At the PBE level, YAl3O6 (C2/m) (-1.2% biaxial strain in the (001) plane) (remark: doubtful) shows a reciprocal of the direction-averaged inverse hole effective mass of 1.662 mₑ. At the PBEsol level, Co2Ni2Cu (R-3m, #166) (+1.5% isotropic strain within the (0001) plane) shows a N(E) within ~0.2 eV of EF of 1.130 states/eV per atom, a spin polarisation near the Fermi level of -70.66 %, a maximum local spin moment of 1.654 Bohr magnetons, an E_strain of 6.803 meV atom⁻¹ and a half-trace of the in-plane stress tensor (compression negative) of 6.524 GPa. According to LDA, w-BN (-1.2% [1-100] uniaxial strain) has an electron effective mass of 0.41 mₑ. At the rev-vdW-DF2 level, Zr3HfO8 (P4/mmm) (at 4.5 GPa) shows a computed smallest valence-to-conduction band gap at the same k-point of 3.525 eV. According to PET-OMAD-S+D3(BJ) (machine-learned potential), Bi2Sb2Se3Te3 (R3m) (-1% uniaxial strain along [11-20]) has an E_strain of 0.386 meV atom⁻¹ and a σ (uniaxial, tension positive) of -0.422 GPa. Experimentally, LaNbO4 (monoclinic fergusonite, C2/c) has a band gap of 4.35 eV (powder, UV-vis diffuse reflectance). According to HSEsol, LaNbO4 (P-4m2, #115) has a computed smallest valence-to-conduction band gap at the same k-point of 3.342 eV. At the PBE level, CaMgAsCl (Pmm2, #25) shows a ΔHf of -1.26 eV atom⁻¹. According to PBE+U, CaZrV2O8 (I-4m2, #119) has a ΔHf of -3.00 eV atom⁻¹. According to PBEsol, NiTi (P21/m, #11) has a shortest distance between nickel and a neighbouring atom of 2.509 Å. At the LDA (VWN) level, Ru3RhAl4 (P4/mmm, #123) (P4/mmm chemical order, 50% hetero-pairs) (remark: doubtful) shows a N(E) within ~0.4 eV of EF of 0.593 states/eV per atom. According to r2SCAN, KLaZrNbO6 (F-43m, #216) has a N(E) within ~0.2 eV of EF of 0.249 states/eV per atom. According to PBE, Dy2MnIr5B2 (P4/mbm, #127) has a unit-cell parameter a of 9.603 Å and a lattice constant c of 3.163 Å.